Measurements on YInO3 (P63cm) find a band gap of 3.8 eV (powder, diffuse reflectance edge). When yttrium indium oxide (R-3, No. 148) is calculated with HSE06+D3, the calculated electronic band gap is 4.8 eV.